First-principles data

An ultrathin sheet of orthorhombic GeSe (number of layers: 1) was studied in rev-vdW-DF2, where its electron affinity (EA) equals 3.54 eV. Experiment gives GeSe (Pnma) an electron affinity of 4.27 eV (ionisation energy less the band gap).

The (11-20) surface plane of In4AlP3As2 (R3m) (film 6.2 angstroms in thickness) was studied in GGA-PBEsol, where its electron affinity (EA) equals 4.70 eV.

Within GGA-PBE, the (11-20) surface plane of YAgF4 (R-3m) (film 7.9 angstroms in thickness) is found to have an electron affinity (EA) of 3.48 eV.

Within HSE06@PBE, the (111) surface of K2S (Fm-3m) (17.0 Å film) is found to have an electron affinity (EA) of 0.97 eV.

Within WC, the (010) surface plane of Tl3AsSe2S (Cm) (film 9.6 angstroms in thickness) is found to have an electron affinity (EA) of 3.28 eV.

Within GGA-PBE, the (110) surface of SnS2 (I-42d) (15.2 Å film) is found to have an electron affinity (EA) of 5.15 eV. Measurements on SnS2 (P-3m1) find an electron affinity of 4.2 eV.

Within HSE06+D3(BJ), the (11-20) surface plane of 9R-ZnS (film 7.5 angstroms in thickness) is found to have an electron affinity (EA) of 2.82 eV. As measured, ZnS (cubic, F-43m) has an electron affinity of 3.9 eV (298 K).

A slab model of the (0001) surface of Ge3N4 (around 8 angstroms thick, outermost nitrogen swapped out for antimony) was studied in GGA-PBE, where its electron affinity (EA) equals 4.42 eV.